Computed values

Task: estimate the PBEsol result for ZnS (zinc monosulfide) [No. 181].
Answer: G 42 GPa and Young's modulus 108 GPa
As measured, ZnS (F-43m) has a shear modulus of 31.5 GPa (295 K, Voigt-Reuss-Hill average of measured elastic constants). As measured, ZnS (zincblende, F-43m) has a Young's modulus of 75 GPa.

Q: What does r2SCAN give for Cr3Si-type Nb₃Sb?
A: The E_f is -0.36 eV/atom.